Calculated properties

1. Mo2TeSe3 (P3m1): DFT-HSE06 computed E_g (direct) 1.40 eV; vs experimental value: Mo2TeSe3 (alloy, P63/mmc): optical gap = 1.42 eV (1 layer, photoluminescence peak)